Crystal  Space group  System  Functional  V/N [A^3/atom]  lab value
polar orthorhombic hafnium oxide  Pca21  [010] axis strained uniaxially by -1.6%  DFT (PBEsol)  10.8  unstrained HfO2 (P21/c): volume = 11.53 Å³/atom (diffraction)
Mo2SeTe3  Pm  -  rev-vdW-DF2  24.3  -
Ge1 O8 Zr3  Pmmm  -  MACE-MPA-0 (machine-learned potential)  10.9  Ge1 O8 Zr3 (I-42m): volume = 10.91 Å³/atom (diffraction)
Pd2 Si2 Sr1  I4/mmm  -  DFT (r2SCAN)  18.5  -